DFT results

We ran HISS on Ag4Al3 (Immm) and found that its N(E) within ~0.4 eV of EF is 0.215 states/eV per atom.

We ran OFR2 on ordered Zr0.25Ti0.75Te2 (R-3m) (uniaxial ε_[1-100] = -1.5%, ε⊥ = 0) and found that its N(E) within ~0.4 eV of EF is 0.427 states/eV per atom.

When AlPd3 (P4/mbm) is calculated with vdW-DF3-opt2, the N(E) within ~0.4 eV of EF is 0.616 states/eV per atom.

We ran DFT-r2SCAN on HfTi2V6Mn3 (Immm) and found that its N(E) within ~0.4 eV of EF is 0.978 states/eV per atom, its maximum zone-centre vibrational frequency of the computational cell is 315.2 cm^-1 and its energy relative to the composition-weighted average of TiV2Mn and HfV2Mn in their Immm forms is 4.117 meV/atom.

We ran DFT-r2SCAN on GaIn2P3Y6 (C2/m) (ε_biax = +0.5% in the (010) plane) and found that its N(E) within ~0.4 eV of EF is 0.440 states/eV per atom, its energy relative to the unstrained structure is 0.507 meV/atom and its average in-plane stress (tensile positive) is 0.626 GPa.

When TiCrRu6 (P4/mmm) is calculated with DFT-HSE06, the N(E) within ~0.4 eV of EF is 0.792 states/eV per atom and the maximum zone-centre vibrational frequency of the computational cell is 230.7 cm^-1.

We ran DFT-r2SCAN on CrPtRh2 (C2/m) and found that its N(E) within ~0.4 eV of EF is 1.069 states/eV per atom, its spin polarization P close to the Fermi level is 33.20 % and its maximum local spin moment is 2.834 μ_B.

We ran HISS on MoPtTi2 (P4/mmm) and found that its N(E) within ~0.4 eV of EF is 0.455 states/eV per atom and its maximum zone-centre vibrational frequency of the computational cell is 328.4 cm^-1.

We ran HSEsol on CrAu4 (C2/m) and found that its N(E) within ~0.4 eV of EF is 0.251 states/eV per atom and its maximum local spin moment is 4.045 μ_B. As measured, CrAu4 (Au4X structure, I4/m) has an ordered moment of 3.2 μB (for Cr, literature magnetic measurement).

When MoReS5TeW (Cm) is calculated with DFT (LDA), the N(E) within ~0.4 eV of EF is 0.360 states/eV per atom and the energy relative to the composition-weighted average of Mo2ReS5Te and W2ReS5Te in their Cm forms is -6.561 meV/atom.

We ran r2SCAN+SOC on MgPd3 (R-3m) and found that its N(E) within ~0.4 eV of EF is 0.779 states/eV per atom.

We ran LAK on HfPt2 (Fmmm) and found that its N(E) within ~0.4 eV of EF is 0.508 states/eV per atom.